DFT results

orthorhombic ordered Ti0.5Hf0.5 (space group Pmm2) by GGA-PBEsol => lattice parameter a 2.986 Å, b lattice parameter 4.707 Å, lattice parameter c 8.147 Å, volumetric mass density 9.849 g/cc, mean NN distance 2.789 Å, min. NN distance for Ti 2.658 Å
monoclinic ordered Hg0.5Zn0.5Ga2S4 (space group C2), at a pressure of 3 GPa by GGA-PBE => lattice parameter a 12.07 Å, b lattice parameter 5.183 Å, lattice parameter c 10.35 Å, volumetric mass density 4.543 g/cc, mean NN distance 2.317 Å, shortest S–X distance (X in the first shell) 2.294 Å
GaAlSbBi (space group P3m1), -1.5% biaxial strain in the (0001) plane by GGA-PBE => lattice parameter a 4.394 Å, lattice parameter c 7.401 Å, volumetric mass density 5.737 g/cc, mean NN distance 2.707 Å, shortest Bi–X distance (X in the first shell) 2.728 Å, largest Bi–ligand distance in the first coordination shell 2.780 Å
monoclinic SiBr4 (space group P21/c), +0.75% strain applied along the [001] axis by r²SCAN+D3(BJ) => lattice parameter a 10.06 Å, b lattice parameter 6.662 Å, lattice parameter c 10.24 Å, volumetric mass density 3.444 g/cc, mean NN distance 2.194 Å, shortest Si–X distance (X in the first shell) 2.193 Å [lab value: SiBr4 (P21/c): a = 10.285, b = 6.763, c = 10.377 Å (single crystal, 271 K, single-crystal X-ray diffraction, on the paper's own axes); unstrained SiBr4 (phase not stated): density 3.292 g/cm³ (202 K)]
MgZnSiO4 (space group Imma) by r²SCAN => lattice parameter a 5.694 Å, b lattice parameter 5.774 Å, lattice parameter c 8.100 Å, volumetric mass density 4.533 g/cc, mean NN distance 1.781 Å, shortest Mg–X distance (X in the first shell) 2.069 Å
Na4CrO4 (space group P-1) by PBE+U => lattice parameter a 5.751 Å, b lattice parameter 5.768 Å, lattice parameter c 8.736 Å
In2SeS (space group P-6m2), -0.8% biaxial strain in the (0001) plane by PBE+D3(BJ) => lattice parameter a 3.913 Å, lattice parameter c 16.50 Å, volumetric mass density 5.170 g/cc, mean NN distance 2.585 Å, shortest In–X distance (X in the first shell) 2.540 Å, largest In–ligand distance in the first coordination shell 2.789 Å
GeSi7 (space group Cm), +2.4% biaxial strain in the (001) plane by GGA-PBEsol => lattice parameter a 13.13 Å, b lattice parameter 3.962 Å, lattice parameter c 6.614 Å, volumetric mass density 2.647 g/cc, mean NN distance 2.376 Å, shortest Ge–X distance (X in the first shell) 2.413 Å
cubic ordered K0.5Na0.5ZnF3 (space group Fm-3m), at a pressure of 12 GPa by GGA-PBE => lattice parameter a 7.848 Å, volumetric mass density 4.217 g/cc, mean NN distance 2.124 Å, shortest K–X distance (X in the first shell) 2.775 Å, largest K–ligand distance in the first coordination shell 2.775 Å, volume change -11.60 %
trigonal Sc2AlN3 (space group P-3m1) by GGA-PBE => lattice parameter a 3.105 Å, lattice parameter c 7.554 Å, volumetric mass density 4.184 g/cc, mean NN distance 2.174 Å
orthorhombic SrMn4AlO7 (space group Cmc21) by PBE+U => lattice parameter a 5.993 Å, b lattice parameter 11.84 Å, lattice parameter c 9.820 Å
body-centered cubic Ni by DFT-LDA => lattice parameter a 2.718 Å, volumetric mass density 9.710 g/cc, mean NN distance 2.354 Å, shortest Ni–X distance (X in the first shell) 2.354 Å, largest Ni–ligand distance in the first coordination shell 2.354 Å [lab value: Ni (bcc, Im-3m): a = 2.82 Å (film, for GaAs(001), epitaxial on GaAs(001), grown at 170 K); Ni (α): density 8.9 g/cm³ (293 K)]
trigonal Bi3Sb3Te4Se2 (space group P3m1) by PBE+D3(BJ) => lattice parameter a 4.285 Å, lattice parameter c 23.18 Å, volumetric mass density 7.481 g/cc, mean NN distance 2.992 Å
NiAs-type CrSb (space group P63/mmc), at a pressure of 5 GPa by GGA-PBEsol => lattice parameter a 3.885 Å, lattice parameter c 5.632 Å, volumetric mass density 7.838 g/cc, mean NN distance 2.648 Å, shortest Sb–X distance (X in the first shell) 2.648 Å, largest Sb–ligand distance in the first coordination shell 2.648 Å [lab value: CrSb (NiAs type, P63/mmc) at ambient pressure: a = 4.11 Å; CrSb (hexagonal, P63/mmc) at ambient pressure: density 7.11 g/cm³ (298 K)]
monoclinic AuInCl4 (space group C2/m) by PBE+D3(BJ) => lattice parameter a 11.75 Å, b lattice parameter 3.799 Å, lattice parameter c 7.054 Å, volumetric mass density 4.835 g/cc, mean NN distance 2.565 Å, lattice angle β of the conventional cell 98.35 degrees
Pt2GeSi (space group Pmc21), -3% uniaxial strain along [010] by GGA-PBE => lattice parameter a 3.746 Å, b lattice parameter 5.915 Å, lattice parameter c 5.782 Å, volumetric mass density 12.72 g/cc, mean NN distance 2.446 Å, shortest Ge–X distance (X in the first shell) 2.516 Å